Simulation summary

Task: estimate the r²SCAN result for InAlPSb [R3m].
Answer: V/N 27.4 Å^3/atom

Q: What does PET-OMat-S (machine-learned potential) give for InGaAsSb [P3m1, trigonal]?
A: The V/N is 30.0 Å^3/atom.

Q: What does rev-vdW-DF2 give for In2B2N3P [Pmm2]?
A: The V/N is 14.5 Å^3/atom.

When SiO2 (P6222) is measured, the volume is 13.23 Å³/atom (diffraction).
Task: estimate the non-SCC DFTB (tight binding) result for beta-quartz silica.
Answer: V/N 13.0 Å^3/atom